The (11-20) surface of Mg3P2 (P-3m1) (8.3 Å film) was studied in DFT (r2SCAN), where its EA equals 3.11 eV.
Within r2SCAN+D4, La substituting for Ca in CaIn2Si2 (P4mm) (25% La) is found to have a density of states N(E) averaged over approximately EF ± 0.4 eV of 0.163 states/eV per atom.
A (110) slab of InScN2 (No. 123) (t_film = 4.6 Å) was studied in revPBE, where its VBM depth below vacuum equals 3.55 eV.
The neutral point defect Va_N (site 2 of 2) in a sheet of Ti2N2FBr (supercell size: 24 atoms, reference: pure elements) was studied in SevenNet-0 (machine-learned potential), where its formation enthalpy equals 2.40 eV.
Within DFT (PBEsol), the (110) surface of ScCoSn (Fmmm) (6.8 Å film) is found to have a density of states N(E) averaged over approximately EF ± 0.2 eV of 0.866 states/eV per atom.
Si2CGe (I-42d) was studied in r2SCAN+D3(BJ), where its elastic stiffness constant C44 equals 136.2 GPa, its νH equals 0.192, its Vickers hardness (empirical model) equals 16.43 GPa, its isotropic aggregate VP equals 8.494 km s⁻¹, its transverse acoustic velocity vT in polycrystalline form equals 5.245 km s⁻¹ and its Debye temperature from elastic wave velocities equals 701.9 K.
Al substituting for Si (site 7 of 7) in 21R-SiC (R3m) (4.76% Al) was studied in DFT (PBEsol), where its lattice constant a equals 3.085 Å, its lattice parameter c equals 53.03 Å, its doped-site bond distance d_avg, averaged over the 4 nearest neighbours equals 1.983 Å and its relative change in volume per atom equals 0.778 %.
Within DFT (PBE), the (11-20) surface of Ca2N (R-3m) (9.0 Å film) is found to have an electron work function of 2.35 eV. When Ca2N (R-3m) is measured, the work function is 3.5 eV (photoemission).
cubic cadmium telluride (No. 216) was studied in HSE06@PBE, where its calculated bandgap energy equals 1.60 eV. Experimentally, CdTe (F-43m) has a band gap of 1.45 eV (cubic).
A (11-20) slab of Al2NP (No. 160) (t_film = 6.9 Å) was studied in DFT (PBE), where its EA equals 3.92 eV.
Within DFT (PBE), a (100) slab of Ga2Ta3 (No. 127) (t_film = 10.3 Å) (remark: doubtful: it includes the strain energy of another functional's geometry) is found to have an E_surf of 2.61 J/m^2.
Within PET-OMat-S+D3(BJ) (machine-learned potential), a sheet of GeSSe (P3m1) (2 layers) is found to have a cleaving energy of 0.35 J/m^2.
The (100) surface of BaFe2PAs (I4mm) (5.7 Å film) was studied in DFT (PBEsol) (remark: doubtful), where its E_surf equals 1.64 J/m^2.
Within DFT (PBEsol), the neutral point defect Va_Si (site 1 of 4) in NbTiSi4 (No. 38) (30 atoms per supercell) is found to have an average nearest-neighbor outward relaxation at the defect site of -0.059 Å and a maximum host-atom displacement Δr_max of 0.264 Å.
NbTaC2 (No. 187) (with +1.5% equibiaxial strain applied parallel to (0001)) was studied in BLYP, where its density of states N(E) averaged over approximately EF ± 0.4 eV equals 0.758 states/eV per atom.
Within DFT (PBE), a (001) slab of scandium aluminate (ScAlO3) (No. 12) (t_film = 6.4 Å) is found to have an EA of 2.33 eV.